Calculated properties

Sn4SiGe3 [R3m], -1.5% uniaxial strain along [0001]
functional: GFN1-xTB (tight binding)
volume: 28.1 Å³/atom

PuRh3 [Pm-3m], +1.2% biaxial strain in the (111) plane
functional: PET-OMat-S (machine-learned potential)
volume: 16.6 Å³/atom
experiment: unstrained PuRh3 (Pm-3m): volume 16.51 Å³/atom (diffraction)

CdHg₂MgSe₄ [#2], under biaxial strain of +2.4% in the (010) plane
functional: DFT (PBEsol)
volume: 26.0 Å³/atom

NiAs-type niobium monosulfide, under 5 GPa
functional: BLYP
volume: 16.3 Å³/atom
experiment: NbS (P63/mmc) at ambient pressure: volume 15.42 Å³/atom (diffraction)

RuS₄Sr₂ [#139], under 1 GPa
functional: revTPSS
volume: 22.4 Å³/atom

cubic Laves phase Co₂Nb
functional: hybrid DFT (HSE06)
volume: 12.3 Å³/atom
experiment: volume 12.95 Å³/atom (diffraction)

Pb₄Sc₅ [#12]
functional: PET-MAD-S 1.6 (machine-learned potential)
volume: 24.2 Å³/atom

AlNi₃Rh₃Ru [#160]
functional: DFT (PBEsol)
volume: 12.4 Å³/atom

Mn₃NbZn₈ [#156], under 15 GPa
functional: PET-OMat-S (machine-learned potential)
volume: 12.7 Å³/atom

Au₂Ga₅InSr₂ [#5]
functional: hybrid DFT (HSE06)
volume: 22.1 Å³/atom

CaRuPb2O6 [R-3], +4.5% uniaxial strain along [1-100]
functional: DFT (PBEsol)
volume: 13.7 Å³/atom

CaCs₂S₄Zn₂ [#12], ε_[010] = -1%, uniaxial
functional: DFT (PBEsol)
volume: 25.5 Å³/atom